Na$_{2}$KSbI$_{6}$ (P4/m) by HSE06@PBE => computed smallest valence-to-conduction band gap at the same k-point 0.901 eV
In$_{2}$AlGaSe$_{6}$ (Cm) by DFT-r2SCAN => computed smallest valence-to-conduction band gap at the same k-point 1.167 eV
B1 KF by DFT-PBE => computed smallest valence-to-conduction band gap at the same k-point 6.310 eV; vs experiment: optical gap = 9.8 eV (lowest absorption peak)
Ga$_{4}$ZnMgO$_{8}$ (F-43m) by DFT-PBE => computed smallest valence-to-conduction band gap at the same k-point 3.025 eV; vs experiment: Ga4ZnMgO8 (alloy, Fd-3m): band gap = 4.75 eV (optical absorption)
Hf$_{2}$SrBaO$_{6}$ (P4/mmm), -1.5% biaxial strain in the (001) plane by GLLB-SC => computed smallest valence-to-conduction band gap at the same k-point 6.863 eV
TaScSn$_{2}$O$_{6}$ (P4/mmm) by HSE03 => computed smallest valence-to-conduction band gap at the same k-point 2.306 eV
Bi$_{4}$S$_{3}$Se$_{3}$, nanosheet by PBE+D3 => computed smallest valence-to-conduction band gap at the same k-point 1.347 eV
SnSi$_{5}$C$_{6}$ (P3m1), +0.75% biaxial strain in the (10-10) plane by HSE06@PBE => computed smallest valence-to-conduction band gap at the same k-point 3.541 eV